{"compound": "MoFe2B4", "space_group": "Immm", "system": "+1.5% biaxial strain in the (100) plane", "method": "PET-OMat-S (machine-learned potential)", "mean atomic volume [Å³ per atom]": 8, "experiment": "unstrained MoFe2B4 (Immm): volume = 8.47 Å³/atom (diffraction)"}
{"compound": "InGaNSb", "space_group": "No. 160", "system": "+2.4% equibiaxial strain in (10-10)", "method": "GGA-PBE", "remark": "doubtful", "mean magnitude of the group velocity on the Fermi surface [10⁵ m/s]": 4.607, "strain energy [meV per atom]": 6.275}
{"compound": "intermetallic Ti3TaCo12", "space_group": "No. 166", "system": "(0001)-plane biaxial strain: +2.4%, cell clamped out of plane", "method": "LDA", "⟨d_NN⟩ [angstrom]": 2.488, "shortest Ti nearest-neighbour distance [angstrom]": 2.477, "distance from Ti to its farthest first-shell neighbor [angstrom]": 2.538}
{"compound": "silver aluminum telluride", "space_group": "No. 6", "system": "-1.5% uniaxial deformation along [100]", "method": "PET-OMat-S (machine-learned potential)", "mean atomic volume [Å³ per atom]": 28, "experiment": "unstrained AgAlTe2 (I-42d): volume = 29.31 Å³/atom (diffraction)"}
{"compound": "indium monosulfide", "space_group": "No. 12", "system": "+1% equibiaxial strain in (010)", "method": "LDA", "mean atomic volume [Å³ per atom]": 22, "experiment": "unstrained InS (Pnnm): volume = 23.29 Å³/atom (diffraction)"}
{"compound": "ordered Hf0.4Zr0.6S2", "system": "ultrathin sheet, strained +1.2% along both in-plane axes", "method": "GGA-PBE", "strain energy [meV per atom]": 3.130, "average in-plane stress σ_2D (+ tensile, − compressive) [N/m]": 1.045}
{"compound": "ordered In0.25Ga0.25Al0.5P", "space_group": "No. 156", "system": "-1.5% equibiaxial strain in (0001)", "method": "GGA-PBEsol", "remark": "without LO-TO splitting", "highest-frequency Γ mode without LO–TO splitting [1/cm]": 448}
{"compound": "lead(II) oxide", "system": "ultrathin sheet", "method": "HSE06", "theoretical E_gap [eV]": 3.6}
{"compound": "Ta2TiRuO8", "space_group": "P2/m", "method": "SevenNet-l3i5 (machine-learned potential)", "remark": "without LO-TO splitting", "highest-frequency Γ mode without LO–TO splitting [1/cm]": 716}
{"compound": "SbTaAs2Cl2", "space_group": "No. 156", "system": "under an applied pressure of 4 GPa", "method": "GGA-PBE", "DOS near E_F (about ±0.2 eV) [states/eV per atom]": 0.747}
{"compound": "ordered In0.8Al0.2P", "space_group": "No. 44", "system": "-1.6% equibiaxial strain in (100)", "method": "PET-OMat-S (machine-learned potential)", "mean atomic volume [Å³ per atom]": 25}
{"compound": "Cd3Zn3SSe5", "space_group": "No. 156", "method": "GGA-PBEsol", "CBM effective mass [m0]": 0.08}
{"compound": "BaBiS2F", "space_group": "No. 129", "method": "PET-MAD-S 1.6+D3(BJ) (machine-learned potential)", "lowest ω_opt(Γ) (< 0 if imaginary) [1/cm]": -98.52}
{"compound": "copper magnesium arsenide CuMg4As3", "space_group": "No. 187", "system": "under an applied pressure of 4 GPa", "method": "SevenNet-0 (machine-learned potential)", "remark": "doubtful: it relaxed to a cell whose proportions differ from the given one's by over 8%", "mean atomic volume [Å³ per atom]": 20}
{"compound": "hafnium tungsten titanium oxide HfWTi2O8", "space_group": "No. 21", "system": "+2% equibiaxial strain in (001)", "method": "PET-OMat-S (machine-learned potential)", "strain energy [meV per atom]": 5.553, "average of the two in-plane principal stresses (tension taken as positive) [GPa]": 3.392}
{"compound": "ordered MoS0.5Se1.5", "space_group": "No. 156", "method": "SevenNet-0+D3(BJ) (machine-learned potential)", "mean atomic volume [Å³ per atom]": 19}
{"compound": "indium hafnium oxide In2Hf2O7", "space_group": "No. 12", "method": "GGA-PBE", "θ_D from elastic constants [K]": 262.4}
{"compound": "tungsten triselenide", "space_group": "No. 191", "method": "revPBE", "remark": "doubtful: it includes the strain energy of another functional's geometry", "formation energy [eV atom⁻¹]": 0.2}
{"compound": "ordered BaPd2P0.5As1.5", "space_group": "No. 99", "system": "(110)-plane biaxial strain: +2%, cell clamped out of plane", "method": "GGA-PBE", "remark": "doubtful", "DOS near E_F (about ±0.2 eV) [states/eV per atom]": 0.378, "strain energy [meV per atom]": 6.066}
{"compound": "BaTiO3", "space_group": "Amm2", "system": "at 5 GPa", "method": "HSE06", "theoretical lowest direct bandgap [eV]": 3.485, "experiment": "BaTiO3 (tetragonal, P4mm) at ambient pressure: smallest direct gap = 3.05 eV (single crystal, 298 K, from k^2 extrapolation, optical absorption edge)"}
{"compound": "lithium calcium chromium fluoride LiCaCrF6", "space_group": "No. 163", "system": "AFM, alternating (0001) planes", "method": "GGA-PBE", "net magnetization [μ_B/atom]": 0.0}
{"compound": "ordered Si2.5Ge0.5Sb4", "space_group": "No. 6", "system": "ε = +3% along [100], all other strain components zero", "method": "LDA", "remark": "doubtful", "DOS near E_F (about ±0.4 eV) [states/eV per atom]": 0.309}
{"compound": "vanadium tungsten silicide VWSi2", "space_group": "No. 47", "method": "GGA-PBE", "mean atomic volume [Å³ per atom]": 14}
{"compound": "potassium lanthanum hafnium oxide KLaHf2O6", "space_group": "No. 123", "system": "under an applied pressure of 6 GPa", "method": "r2SCAN+D3(BJ)-ATM", "remark": "without LO-TO splitting", "highest-frequency Γ mode without LO–TO splitting [1/cm]": 827}